Computed values

Compound; Space group; Case; experiment; Method; Result
ordered Cd0.4Zn0.6Se0.4Te0.6; R3m; -; -; PBE; "lattice constant a 4.371 Å; lattice constant c 53.75 Å"
beta-Mn-type Mo3Al2C; -; -; a = 6.862 Å (β-Mn type, polycrystal, synthesized at 4 GPa, measured at ambient pressure, powder XRD); PBEsol; lattice constant a 6.825 Å
MgYTl; P-62m; Al incorporated on the Mg sublattice (AlMg), doped with 11.1% aluminum; -; r2SCAN; "lattice constant a 7.516 Å; lattice constant c 4.610 Å; mean distance from the doped site to its 12 nearest neighbours 3.258 Å; change in volume per atom -0.703 %"
PtCuS2; P4/mmm; -; -; r2SCAN; "lattice constant a 3.513 Å; lattice constant c 4.933 Å; density 8.802 g/cm³; mean distance to the nearest neighbour 2.467 Å; mean distance from S to its 6 nearest neighbours 2.478 Å"
MnCoF4; Cmm2; -; -; PBE; "lattice constant a 6.831 Å; lattice constant b 6.836 Å; lattice constant c 3.275 Å"
ScRu3C; Pm-3m; -; a = 4.031 Å (filled Cu3Au type, slightly carbon-deficient ScRu3C1-x, in equilibrium with Ru and C); PBE; lattice constant a 4.076 Å
La2PbSnO6; R-3; In substituting for Pb, 1 in 4; -; PBE; "lattice constant a 6.192 Å; lattice constant c 14.75 Å; mean distance from the doped site to its 6 nearest neighbours 2.461 Å; change in volume per atom -1.518 %"
Ge2SSe; Pmn21; -; -; rev-vdW-DF2; "lattice constant a 3.792 Å; lattice constant b 10.83 Å; lattice constant c 4.330 Å; density 4.786 g/cm³; mean distance to the nearest neighbour 2.512 Å; mean distance from Se to its 3 nearest neighbours 2.584 Å"
FeB-type TiSi; Pnma; -; a = 6.55, b = 3.64, c = 4.99 Å (published cell of synthetic TiSi, on the paper's own axes); PBE; "lattice constant a 6.536 Å; lattice constant b 3.652 Å; lattice constant c 5.010 Å"
Ag6ZnSi; Pmm2; In incorporated on the Zn sublattice (InZn), sublattice concentration 1/4; -; PBE; "lattice constant a 2.967 Å; lattice constant b 9.253 Å; lattice constant c 5.083 Å; mean distance from the doped site to its 12 nearest neighbours 2.966 Å; change in volume per atom 2.002 %"
ordered Sc0.5Al0.5N; Cm; Si incorporated on the Al sublattice (SiAl) (site 1 of 2), sublattice concentration 1/9; -; r2SCAN; "lattice constant a 5.893 Å; lattice constant b 10.15 Å; lattice constant c 4.782 Å; mean distance from the doped site to its 4 nearest neighbours 1.751 Å; change in volume per atom -1.643 %"
VMnAlC; P-6m2; Sn incorporated on the Al sublattice (Sn_{Al}) (next to 6 Al and 6 Mn), doped with 12.5% tin; -; PBE; "lattice constant a 2.913 Å; lattice constant c 12.71 Å; mean distance from the doped site to its 12 nearest neighbours 2.809 Å; change in volume per atom 1.867 %"
InAlAsSb; Pmm2; -; -; PBE; "lattice constant a 4.354 Å; lattice constant b 4.400 Å; lattice constant c 6.191 Å"
chalcopyrite ZnSiP2; I-42d; -; a = 5.4, c = 10.44 Å, density = 3.35 g/cm³ (chalcopyrite, pycnometric); PBE; "lattice constant a 5.419 Å; lattice constant c 10.54 Å; density 3.337 g/cm³; mean distance to the nearest neighbour 2.298 Å; shortest distance between two atoms 2.270 Å"
CaMg2; -; (10-10)-cut slab, slab thickness of about 11 Å; -; PBEsol; "lattice constant a 6.229 Å; lattice constant b 9.863 Å; mean distance to the nearest neighbour 3.206 Å; height between the outermost atoms 9.076 Å"
Ga2PSb; P-4m2; Ge substituting for P, 1 in 8; -; PBE; "lattice constant a 4.141 Å; lattice constant c 5.909 Å; mean distance from the doped site to its 4 nearest neighbours 2.492 Å; change in volume per atom 0.584 %"